First-principles data

With PBE, we obtain for cubic perovskite cesium magnesium fluoride a wavenumber of the lowest-lying optical phonon at the Brillouin zone centre (negative if imaginary) of 140.6 1/cm, a one-third of the trace of the high-frequency dielectric tensor of 2.427, a n∞ (orientational average) of 1.558 and a birefringence (ne − no) of 0.000.

With LDA, we obtain for SiSn (P63mc, #186) a formation energy per atom of 0.15 eV/atom.

Experimentally, unstrained CsMnCl3 (CsMnCl3 I (rhombohedral, 9-layer), R-3m) has a density of 3.49 g/cm³ (X-ray density). Experimentally, unstrained CsMnCl3 (R-3m) has a = 7.29, c = 27.317 Å (diffraction). With PBEsol, we obtain for cesium manganese chloride (CsMnCl3) (R-3m, #166) (+1.5% axial strain in the [1-100] direction) (remark: not the ground state) a cell parameter a of 7.277 Å, a c of 26.88 Å, a density ρ of 3.602 g cm⁻³, an avg. NN distance rNN of 2.716 Å, a shortest bond length from Mn to its first coordination sphere of 2.491 Å and a maximum first-shell bond length around manganese of 2.532 Å.

Calculations on Ga2AlAs3 (gallium aluminum arsenide) (P3m1, #156) with PBE yield a volume of 23.7 A^3/atom.

With PBE+D3, we obtain for bismuth antimonide (BiSb) (P21/m, #11) (-2% axial strain in the [001] direction) a volume of 33.1 A^3/atom.

In the lab, CdTe (F-43m) shows a Poisson's ratio of 0.4 and a Debye temperature of 158 K (from elastic constants, from measured elastic constants). In the lab, CdTe (zincblende, F-43m) shows a longitudinal speed of sound of 3.35 km/s and a transverse speed of sound of 1.7 km/s (300 K). Calculations on NaCl-type cadmium telluride with PBEsol yield a stiffness matrix element C44 of 15.06 GPa, a ν_VRH of 0.334, a longitudinal sound velocity vl (polycrystalline) of 3.392 km/s, a polycrystalline transverse sound velocity of 1.695 km/s and a ΘD (elastic) of 188.5 K.

With PBEsol, we obtain for Hf2TiO6 (hafnium titanium oxide) (Immm, #71) (external pressure of 8 GPa) a computed energy band gap of 1.74 eV.

Calculations on Zn2SeTe (R3m, #160) with PBE (remark: without LO-TO splitting) yield a highest optical phonon frequency at Γ of 200 1/cm.